{"compound": "Ca2Cd2P3", "space_group": "C2/m", "method": "DFT-r2SCAN", "CBM effective mass [m_e]": 0.27}
{"compound": "Ga5AlAs2Sb4", "space_group": "Pmm2", "system": "neutral arsenic on the gallium site (site 1 of 5), calculated in a cell of 24 atoms", "method": "DFT-r2SCAN", "average outward breathing displacement of the defect's nearest neighbours [Å]": 0.121, "maximum change in position of a host atom [Å]": 0.142}
{"compound": "BiSbTe3", "space_group": "R3m", "system": "sheet, layer count 2", "method": "rev-vdW-DF2", "remark": "doubtful", "ionization potential [eV]": 5.13}
{"compound": "SnSi6", "space_group": "C2/m", "system": "neutral tin vacancy defect, calculated in a cell of 42 atoms", "method": "DFT-PBEsol", "remark": "doubtful: the moment doesn't fit the electron count, so bands are partly filled on this k-mesh", "total spin moment per cell [μB]": 0.667, "largest atomic spin magnetic moment [μB]": 0.148}
{"compound": "TiMn2Pt3 (010)", "space_group": "Cmmm", "system": "5.9 Å slab", "method": "DFT-r2SCAN", "remark": "not the ground state; doubtful", "density of states within about 0.2 eV of the Fermi energy [states/eV per atom]": 0.693, "near-EF spin polarization [%]": -41.30, "largest atomic spin magnetic moment [μB]": 4.462}
{"compound": "wurtz-kesterite Li2ZnGeSe4", "method": "r2SCAN+rVV10", "theoretical largest energy gap near the Fermi level [eV]": 2.258, "theoretical electronic gap between occupied and empty levels [eV]": 2.258, "measured": "band gap 2.5 eV (powder, diffuse reflectance)"}
{"compound": "YCu6O8Cl", "space_group": "Fm-3m", "system": "substitutional zinc on the copper site, 1 of 12 replaced", "method": "r2SCAN+rVV10", "ΔE_sub [eV]": -1.37}
{"compound": "Ti2Mo3Si3 (010)", "space_group": "Ibam", "system": "9.7 Å slab", "method": "DFT-HSE06", "WF [eV]": 4.65}
{"compound": "MnNi2Zn", "space_group": "Fm-3m", "method": "DFT-PBEsol", "magnetic moment [μB per atom]": 1.07}
{"compound": "Y4Ni3Ga", "space_group": "Pmm2", "method": "DFT-r2SCAN", "density of states within about 0.4 eV of the Fermi energy [states/eV per atom]": 0.753}
{"compound": "Pd4CuAl3", "space_group": "P4/mmm", "system": "neutral aluminum vacancy defect (14-fold site), calculated in a cell of 32 atoms", "method": "DFT-r2SCAN", "density of states within about 0.4 eV of the Fermi energy [states/eV per atom]": 0.332}
{"compound": "Li3PSO3", "space_group": "Cm", "method": "DFT-PBEsol", "formation energy per atom [eV atom⁻¹]": -2.03}
{"compound": "La6SiGe2Se3", "space_group": "P-1", "system": "substitutional tin on the germanium site, 1 of 6 replaced", "method": "DFT-HSE06", "theoretical electronic gap between occupied and empty levels [eV]": 0.000}
{"compound": "MgW4Ir5 (110)", "space_group": "P4/mmm", "system": "3.9 Å slab", "method": "vdW-DF2", "WF [eV]": 4.23}
{"compound": "Ru3Co7Cu4", "space_group": "P3m1", "method": "AM05", "remark": "doubtful: it includes the strain energy of another functional's geometry", "formation energy per atom [eV atom⁻¹]": 0.14}
{"compound": "LiCuGa2Se4", "space_group": "I-42m", "method": "DFT-r2SCAN", "hole effective mass mh* harmonically averaged over directions [m_e]": 0.466, "polycrystalline shear modulus in the Voigt-Reuss-Hill approximation [GPa]": 25.63, "isotropic Young's modulus in the Voigt–Reuss–Hill (VRH) scheme [GPa]": 66.59, "elastic stiffness coefficient c11 [GPa]": 77.18, "elastic stiffness coefficient c12 [GPa]": 48.10, "elastic stiffness coefficient c13 [GPa]": 42.37}
{"compound": "YAlO3", "space_group": "Pmc21", "method": "DFT-r2SCAN", "formation energy per atom [eV atom⁻¹]": -3.57, "measured": "YAlO3 (perovskite, Pnma): formation enthalpy -1813.4 kJ/mol, or -3.7589 eV/atom (298 K)"}
{"compound": "GdNbO4 (gadolinium niobate)", "space_group": "C2/c", "system": "substitutional rhenium on the niobium site, 1 of 4 replaced", "method": "HISS", "theoretical electronic gap between occupied and empty levels [eV]": 3.149, "total spin moment per cell [μB]": 30, "largest atomic spin magnetic moment [μB]": 6.949}
{"compound": "ilmenite-type zinc metatitanate", "system": "substitutional cadmium on the zinc site, dopant: Cd, 12.5%", "method": "DFT-HSE06", "theoretical largest energy gap near the Fermi level [eV]": 4.834, "theoretical electronic gap between occupied and empty levels [eV]": 4.834, "measured": "undoped ZnTiO3 (R-3): band gap 3.1 eV"}
{"compound": "CoRhNi2Cu3", "space_group": "P2_1/m", "method": "PET-OMat-S (machine-learned potential)", "bulk elastic modulus [GPa]": 151}
{"compound": "CsRbTl2I4", "space_group": "P2/m", "system": "substitutional indium on the thallium site (site 1 of 2), 1 of 8 replaced", "method": "SevenNet-0 (machine-learned potential)", "ΔE_sub [eV]": 0.43}
{"compound": "Bi2Pd", "space_group": "Fm-3m", "system": "(110) surface, 7.2 Å film", "method": "DFT-PBEsol", "WF [eV]": 4.28}
{"compound": "Sr2LaFe3O9", "space_group": "P-3m1", "method": "DFT-r2SCAN", "density of states within about 0.4 eV of the Fermi energy [states/eV per atom]": 0.222, "near-EF spin polarization [%]": -10.25, "largest atomic spin magnetic moment [μB]": 3.495, "measured": "Sr2LaFe3O9 (phase not stated): ordered moment 2.8 μB (for Fe, Fe5+ site, charge-ordered state, approximate, neutron diffraction)"}
{"compound": "Ta2Nb4CN5", "space_group": "C2/m", "system": "neutral C-on-N antisite (next to 5 Nb and 1 Ta), 36-atom cell", "method": "r2SCAN+SOC", "density of states within about 0.4 eV of the Fermi energy [states/eV per atom]": 0.294}